Calculated properties

Task: estimate the r2SCAN+D4 result for trigonal BeZn₂SSe₂(112̄0) (P3m1, #156) (3.8 Å film).
Answer: theoretical smallest direct gap 3.622 eV

Q: What does PBEsol give for a (100) film of ordered PtGe₀.₅Si₀.₅ (about 7 Å thick (on the ordered crystal's own axes), with Sn for the outermost Ge)?
A: The work function is 4.78 eV.

Task: estimate the PBE result for orthorhombic NiIn₄(110) (Ccce, #68) (10.9 Å film).
Answer: work function 3.74 eV

Task: estimate the LDA result for the (100) surface of Sc4AlN5 (C2/m) (18.2 Å film).
Answer: work function 3.39 eV

Q: What does vdW-DF-cx give for rutile CrO₂(100) (4.4 Å film)?
A: The work function is 5.77 eV.

Task: estimate the LDA result for Au_Li (next to 5 As and 4 Fe) in orthorhombic ordered LiFeP₀.₂₅As₀.₇₅ (Amm2, #38) (12.5% Au).
Answer: electronic density of states near the Fermi level (within about 0.4 eV) 0.575 states/eV per atom

Task: estimate the PBE0@PBE result for the (010) surface of Zn2SSe (Pmc21) (6.7 Å film).
Answer: CBM depth below vacuum 3.05 eV

Q: What does PBE+D3(BJ) give for a sheet of hexagonal PbZnTe₂ (P6₃mc, #186) (3 layers)?
A: The cleaving energy is 0.35 J/m^2.

When YNbO4 (C2/c) is measured, the volume is 12.22 Å³/atom (diffraction).
Task: estimate the PBEsol result for monoclinic YNbO₄ (P2/c, #13).
Answer: cell volume per atom 12.0 Å³/atom

Q: What does PET-OMat-S (machine-learned potential) give for RbNa (Pm-3m)?
A: The ΔE_mix vs. Im3̄m Rb and Im3̄m Na is 26.64 meV per atom.

Task: estimate the r2SCAN result for the (0001) surface of alpha-quartz GeO2 (P3121) (9.6 Å film).
Answer: valence band maximum below the vacuum level 8.73 eV

Experiment gives NbB (Cmcm) a volume of 11.39 Å³/atom (diffraction).
Task: estimate the MACE-MPA-0 (machine-learned potential) result for CrB-type NbB.
Answer: cell volume per atom 11.5 Å³/atom

Task: estimate the SevenNet-l3i5 (machine-learned potential) result for B_C (site 2 of 3) in monoclinic SnGe₂C₃ (Cc, #9) (1 in 18).
Answer: ΔE_sub 0.14 eV

Task: estimate the HSEsol result for Ga_Si in a sheet of SiS₂ (1 in 8).
Answer: CBM depth below vacuum 6.88 eV

Task: estimate the r2SCAN result for La_Ba in trigonal BaSi₂ (P3̄m1, #164) (1 in 9) (remark: doubtful: it includes the strain energy of another functional's geometry).
Answer: ΔE_sub -0.38 eV

Task: estimate the PBEsol result for cubic Ni₂ZnCu(110) (Fm3̄m, #225) (6.0 Å film) (remark: doubtful).
Answer: electronic density of states near the Fermi level (within about 0.2 eV) 0.604 states/eV per atom

Q: What does r2SCAN give for neutral V_Al in rhombohedral ordered In₀.₇₅Al₀.₂₅P₀.₇₅Sb₀.₂₅ (R3m, #160) (32-atom cell) (remark: doubtful: the moment doesn't fit the electron count, so bands are partly filled on this k-mesh)?
A: The theoretical gap between the highest occupied and lowest unoccupied levels is 0.000 eV.

Task: estimate the PET-OMat-S (machine-learned potential) result for Ge substituting for Al (site 1 of 3) in Al3NPAs (Imm2) (1 in 15).
Answer: ΔE_sub 1.11 eV

Q: What does PBE give for trigonal BaAg₂S₂ (P3̄m1, #164)?
A: The theoretical smallest direct gap is 0.931 eV.

Task: estimate the r2SCAN+rVV10 result for a sheet of 2H-MoTe2 (P63/mmc) (2 layers).
Answer: cleaving energy 0.38 J/m^2

Q: What does MS2 give for the (001) surface of rock-salt SnSe (Fm-3m) (14.9 Å film)?
A: The specific surface energy is 0.23 J/m^2.

Task: estimate the PBEsol result for Te_Cl in a sheet of PbCl₂ (7.14% Te).
Answer: theoretical max. energy gap near E_F 2.285 eV and theoretical gap between the highest occupied and lowest unoccupied levels 0.000 eV

Task: estimate the PBE result for AgAlCl4 (P-1) (remark: doubtful).
Answer: direction-averaged hole mass m_h (harmonic mean) 3.083 mₑ

Q: What does r2SCAN+D4 give for orthorhombic ordered In₀.₅Ga₀.₂₅Al₀.₂₅As (Pmm2, #25)?
A: The Hill shear modulus is 36.62 GPa, the VRH-averaged elastic modulus E is 93.13 GPa, the ν_VRH is 0.272, the Vickers hardness predicted by an empirical model is 5.530 GPa, the longitudinal acoustic velocity (polycrystalline average) is 4.763 km/s and the S-wave velocity of the polycrystalline material is 2.667 km/s.